When antimony(III) iodide (No. 148) (on the lattice of AsI3) is calculated with r2SCAN+D3(BJ), the average electron effective mass is 0.51 m0.
We ran DFT (PBEsol) on Cd3 Cu3 S5 Se1 (No. 8) and found that its D_calc is 5.051 g cm⁻³, its average nearest-neighbor distance ⟨dNN⟩ is 2.323 angstrom, its unit-cell parameter a is 19.55 angstrom, its unit-cell edge length b is 3.853 angstrom, its c is 6.751 angstrom and its cell angle beta (conventional cell) is 97.27 deg.
We ran MACE-MPA-0 (machine-learned potential) on Ta2NbPN2 (Pm) and found that its volume per atom is 13.5 Å^3/atom.
We ran PBE+D3(BJ) on Cd1 O2 Sn1 (No. 99) and found that its D_calc is 6.484 g cm⁻³, its average nearest-neighbor distance ⟨dNN⟩ is 2.207 angstrom, its c is 4.351 angstrom and its mean distance between the cadmium site and the 4 closest atoms is 2.230 angstrom.
We ran DFT (PBE) on Al2 As1 Ga1 Sb2 (No. 6) (+1.5% shear strain between [010] and [100]) and found that its average electron effective mass is 0.05 m0.
When hexagonal WSi2 (P6222) is calculated with DFT (PBE), the second-order elastic constant C44 is 137.1 GPa.
We ran DFT (PBE) on Hf2ZrSnS8 (I-42m) and found that its average electron effective mass is 0.63 m0.
We ran rVV10 on rock-salt indium mononitride (No. 225) and found that its E_form is 0.24 eV atom⁻¹. Experiment gives InN (wurtzite, P63mc) a formation enthalpy of -21 kJ/mol (298 K).
When Hf1 Mo1 O8 Ti1 Zr1 (No. 3) is calculated with DFT (PBEsol), the net spin moment is 0.16 μB/atom.
We ran DFT (PBEsol) on N2 W1 Zr1 (No. 166) and found that its E_form is -1.01 eV atom⁻¹.
We ran PBE+D3(BJ) on 1T'-molybdenum(IV) telluride (-2.4% biaxial strain in the (001) plane) and found that its longest Te–neighbour distance in the first coordination sphere is 2.783 angstrom and its out-of-plane strain normal to (001) is 3.966 %.
We ran PBE+U on Mn2 Na14 O9 (No. 147) and found that its unit-cell parameter a is 6.736 angstrom and its c is 9.437 angstrom. In experiments on Mn2 Na14 O9 (P-3), a = 6.669, c = 9.353 Å (diffraction).